First-principles data

orthorhombic Ga$_5$N$_2$As$_3$ [No. 44] was studied in HSE, where its calculated band gap equals 0.00 eV.
monoclinic HfSi$_3$O$_8$ [No. 12] was studied in GGA-PBE, where its calculated band gap equals 3.42 eV.
Within GGA-PBE, a sheet of Sb2Te3 (-3% biaxial strain in its plane) is found to have a calculated band gap of 0.87 eV.
wurtzite aluminum nitride [No. 186] (+1.5% biaxial strain in the (0001) plane, other dimensions held) was studied in HSE06@PBE, where its calculated band gap equals 5.03 eV. When unstrained AlN (2H, P63mc) is measured, the band gap is 6.2 eV (direct).
Within GGA-PBE, trigonal ScAgO$_2$ [No. 156] is found to have a calculated band gap of 0.75 eV. In the lab, ScAgO2 (R-3m) shows an optical gap of 3.8 eV (powder, diffuse reflectance).
A 2D slab of ordered Sn$_{0.25}$Ge$_{0.75}$Se was studied in PBE+SOC, where its calculated band gap equals 1.04 eV.
Cd2TiSnO6 [R3] (+2% biaxial strain in the (0001) plane) was studied in LDA, where its calculated band gap equals 1.95 eV.
Within HSE03, monoclinic Ge$_2$Sb$_2$S$_5$ [No. 8] is found to have a calculated band gap of 0.32 eV.
Within HSE06@PBE, cubic tungsten(VI) oxide (-3% uniaxial strain along [001]) is found to have a calculated band gap of 2.11 eV. In the lab, unstrained WO3 (phase not stated) shows a band gap of 2.8 eV (orthorhombic).
Within GW (G₀W₀@PBE), CdI2-type magnesium iodide [No. 164] (-1.2% biaxial strain in the (0001) plane) is found to have a calculated band gap of 5.01 eV.
Within GGA-PBE, orthorhombic WTa [No. 67] is found to have a calculated band gap of 0.00 eV.
tetragonal perovskite VPbO$_3$ (+2.25% biaxial strain in the (001) plane) was studied in GGA-PBE, where its calculated band gap equals 0.40 eV.
tetragonal tin(IV) sulfide [No. 136] was studied in LDA, where its calculated band gap equals 0.00 eV. Measurements on SnS2 (hexagonal, P-3m1) find a band gap of 2.3 eV.
Within HSE, rhombohedral InScO$_3$ [No. 161] (at 12 GPa) is found to have a calculated band gap of 4.81 eV.
TiSnSe4 [P-3m1] was studied in LDA, where its calculated band gap equals 0.00 eV.
wurtzite cadmium telluride was studied in HSE06@PBE, where its calculated band gap equals 1.52 eV. Experimentally, CdTe (P63mc) has a band gap of 1.47 eV (film, UV-Vis absorption).
InGaSeTe [Fmmm] (+1.5% uniaxial strain along [010], other dimensions held) was studied in GGA-PBEsol, where its calculated band gap equals 0.00 eV.
TaTi2C3 [P-6m2] was studied in GGA-PBEsol, where its calculated band gap equals 0.00 eV.
rhombohedral AlSc$_2$N$_3$ [No. 146] was studied in HSE03, where its calculated band gap equals 2.72 eV.
rhombohedral Zr$_3$La$_4$O$_{12}$ [No. 148] was studied in GGA-PBEsol, where its calculated band gap equals 3.88 eV.
trigonal WVSSe$_3$ [No. 156] (on the lattice of NbWSSe3) was studied in GGA-PBEsol, where its calculated band gap equals 0.00 eV.
Within HSE06@PBE, rhombohedral Sn$_2$CdMgO$_6$ [No. 146] (+1% biaxial strain in the (0001) plane) is found to have a calculated band gap of 3.21 eV.
Within PBE+D3(BJ), Mo2S3Te [P3m1] (-3% biaxial strain in the (0001) plane) is found to have a calculated band gap of 0.51 eV.
MgGeO3 [R32] was studied in GGA-PBEsol, where its calculated band gap equals 2.98 eV. Measurements on MgGeO3 (Pbca) find an optical gap of 5.68 eV (polycrystal, 295 K, diffuse reflectance).
Within PBE+D3(BJ), orthorhombic SiGeN$_2$F$_2$ [No. 65] (at 1.5 GPa) is found to have a calculated band gap of 1.31 eV.
Within PW91, 2H-silicon carbide (at 15 GPa) is found to have a calculated band gap of 2.23 eV. Measurements on SiC (2H, P63mc) at ambient pressure find a band gap of 3.33 eV (indirect, exciton gap).
Within LDA, tetragonal Al$_5$Cu$_3$Pt$_2$ [No. 123] (+1.5% biaxial strain in the (001) plane) is found to have a calculated band gap of 0.00 eV.
Within HSE, trigonal VHfGeO$_6$ [No. 156] (at 10 GPa) is found to have a calculated band gap of 0.00 eV.
LiNaTa2O6 [R3] was studied in WC, where its calculated band gap equals 3.30 eV.
hexagonal BiLiO$_2$ [No. 187] was studied in HSE06@PBE, where its calculated band gap equals 1.78 eV.
Within GGA-PBEsol, tetragonal SnPb$_3$STe$_3$ [No. 123] (-0.5% biaxial strain in the (001) plane) is found to have a calculated band gap of 0.00 eV.
Within LDA, InAlSb2 [R3m] (at 8 GPa) is found to have a calculated band gap of 0.67 eV.